compound, symmetry, case, functional, remark, result, measured
TaTe₄, "P4/mcc, #124", -, MACE-MPA-0 (machine-learned potential), -, volume per atom 29.8 A^3/atom, TaTe4 (P4cc): volume 28.89 Å³/atom (diffraction)
In₃Se₂S, "Cm, #8", (001)-plane biaxial strain: -1.5%, PBE+D4, -, calculated smallest valence-to-conduction band gap at the same k-point 0.689 eV, -
C16 Zr₂Fe, -, "ε = +1.5% along [100], all other strain components zero", GGA-PBEsol, -, average DOS within approximately ±0.2 eV of the Fermi level 1.042 states/eV per atom; strain energy 2.401 meV atom⁻¹; uniaxial stress (tension positive) 2.683 GPa, -
Cu₂PBr, "P-6m2, #187", -, GGA-PBE, -, average DOS within approximately ±0.4 eV of the Fermi level 0.380 states/eV per atom, -
Nb₄GeC₃, "P-43m, #215", -, LDA, -, volume per atom 15.7 A^3/atom, -
BaCaGa₄O₈, "Imm2, #44", (001)-plane biaxial strain: +2%, GGA-PBEsol, -, d_max from Ga to its first coordination shell 1.856 angstrom; perpendicular strain ε_⊥ along the (001) normal -1.590 %, -
vacancy-ordered double perovskite Rb₂SnCl₆, "Fm-3m, #225", +1.5% [110] uniaxial strain, GGA-PBEsol, -, static dielectric constant ε_0 8.1, -
TeO₃, "R-3c, #167", at p = 10 GPa, HSE06@PBE, -, calculated band gap 2.87 eV, "TeO3 (R-3c) at ambient pressure: optical gap 3.1 eV (at an unstated temperature, by diffuse reflectance)"
AlInN₂, "Cm, #8", (001)-plane biaxial strain: +0.75%, r²SCAN, -, unit cell dimension a 12.21 angstrom; b-axis length 3.328 angstrom; length of lattice vector c 5.767 angstrom; density ρ 5.455 g cm⁻³; avg. NN distance r_NN 1.963 angstrom; shortest In–neighbor distance in the first coordination shell 2.106 angstrom, -
MgCd₂TeO₆, "Fm-3m, #225", -, r²SCAN, -, volume per atom 11.7 A^3/atom, -
Ti₂Fe₄SnC, "P4/mmm, #123", -, WC, doubtful: it includes the strain energy of another functional's geometry, ΔE_f 0.16 eV/atom, -
Al₃As₂Sb, "Pm, #6", -, MACE-MPA-0+D3(BJ) (machine-learned potential), -, lowest optical phonon frequency at Γ (imaginary shown as negative) 55.12 cm-1, -
BaMnSb₂, "I4/mmm, #139", -, AM05, -, maximum site-projected spin moment 4.073 μB, "ordered moment 3.95 μB (for Mn, at 4 K, by neutron diffraction, on a single crystal)"
SnSi4C5, P3m1, -, GGA-PBE, -, orientationally averaged effective hole mass (harmonic average) 0.609 m_e, -
HfNi₁₂Ga₃, "P4/mmm, #123", "+2% biaxial strain in (001), no Poisson relaxation", GGA-PBE, -, maximum site-projected spin moment 0.002 μB, -
MgZnAs2O7, C2, -, mBJ, -, electron band mass 0.48 m_e, -
NiN₆H₁₂O₄, "C2/m, #12", +3.6% [010] uniaxial strain, r2SCAN+rVV10, -, net magnetic moment μ 0.09 μB/atom, -
GaAs, "P6₃/mmc, #194", at p = 4 GPa, GGA-PBEsol, -, volume per atom 18.1 A^3/atom, GaAs (F-43m) at ambient pressure: volume 22.59 Å³/atom (diffraction)
HfTiMo₂CN₃, "P3m1, #156", +1.2% [1-100] uniaxial strain, GGA-PBE, -, volume per atom 10.7 A^3/atom, -
CsRbPb2F6, P4/mmm, -, GGA-PBE, -, ΔE_f -2.61 eV/atom, -
Ti₂CN, "Cmmm, #65", applied [100]–[010] shear of +4.5%, r²SCAN, -, avg. NN distance r_NN 2.093 angstrom; shortest Ti–neighbor distance in the first coordination shell 2.078 angstrom; d_max from Ti to its first coordination shell 2.235 angstrom, -
YNbO₄, "P2₁/c, #14", (100)-plane biaxial strain: -1.5%, LDA, -, strain energy 5.492 meV atom⁻¹; average in-plane stress (tensile positive) -4.557 GPa, -
InGaNAs, "P3m1, #156", -, GGA-PBE, -, Debye temperature from elastic constants 238.7 K, -
AgTl₂CoF₆, "C2/m, #12", -, r²SCAN, -, net magnetic moment μ 0.31 μB/atom, -